First-principles data

Compound	Space group	Method	Calculated Eg [eV]	expt.
Ag2HgI4	I-4	DFT-HSE06	2.22	Ag2HgI4 (I-4): band gap = 2.45 eV (nanostructure, diffuse reflectance)